Simulation summary

## tetragonal Zr2PdAs3 (P-4m2)
r2SCAN meta-GGA results
volume: 18.9 Å³/atom

## monoclinic Ni2Cu3Al2 (C2/m)
DFT (PBEsol) results
volume: 11.6 Å³/atom

## NiAs-type NbS
r2SCAN meta-GGA results
volume: 15.6 Å³/atom
experimental value: volume = 15.42 Å³/atom (diffraction)

## orthorhombic NbMoB2 (Amm2)
r2SCAN meta-GGA results
volume: 10.8 Å³/atom

## tetragonal Hf3Cu (P4/mmm)
PET-OMat-S (machine-learned potential) results
volume: 19.5 Å³/atom

## orthorhombic Ga2AlPSb2 (Imm2)
r2SCAN meta-GGA results
volume: 25.9 Å³/atom

## hexagonal KAs4O6Br (P6/mmm)
PET-MAD-S 1.6 (machine-learned potential) results
volume: 18.1 Å³/atom
experimental value: volume = 17.86 Å³/atom (diffraction)

## orthorhombic GeS2 (Ibam)
MACE-MPA-0+D3(BJ) (machine-learned potential) results
volume: 25.3 Å³/atom
experimental value: GeS2 (I-42d): volume = 22.88 Å³/atom (diffraction)

## trigonal Nb4TaMo (P-3m1)
HSE06 hybrid DFT results
volume: 17.4 Å³/atom

## orthorhombic Ge3Si7 (Imm2), uniaxially strained by +1% along [010]
Tersoff (force field) results
volume: 20.9 Å³/atom

## cubic Zn4N (Pm-3m)
MACE-MPA-0 (machine-learned potential) results
volume: 13.9 Å³/atom

## InAl2N3 (I-4m2), +1% biaxial strain in the (001) plane
vdW-DF-cx results
volume: 12.1 Å³/atom

## InGa3PAs3 (Amm2)
DFT (PBEsol) results
volume: 23.3 Å³/atom

## cubic PbTiF6 (Fm-3m), uniaxially strained by -1.5% along [001]
MACE-MPA-0+D3(BJ) (machine-learned potential) results
volume: 20.6 Å³/atom

## rhombohedral CsNbI6 (R-3m)
WC results
volume: 46.6 Å³/atom

## monoclinic HgSb2Te2Cl2 (C2/m)
PET-OMat-S (machine-learned potential) results
volume: 33.6 Å³/atom